Simulation summary

| Formula | Symmetry | System | Functional | Computed least direct gap [eV] | experiment |
|---|---|---|---|---|---|
| ilmenite-type magnesium titanate | - | on the r2SCAN structure | HSE | 5.33 | band gap = 3.7 eV (298 K) |
| huanzalaite (magnesium tungstate) | - | on the r2SCAN structure | QSGW with the vertex | 6.10 | band gap = 4.06 eV (wolframite, monoclinic) |
| galena (lead sulfide) | - | on the r2SCAN+rVV10 structure | PBE0 | 1.31 | smallest direct gap = 0.41 eV (rocksalt, 300 K) |
| Cu3N | Pm-3m | on the r2SCAN structure | DD-r²SCANH with spin-orbit coupling | 1.30 | Cu3N (cubic anti-ReO3, Pm-3m): smallest direct gap = 1.68 eV (film, 300 K, FTIR transmission and reflection) |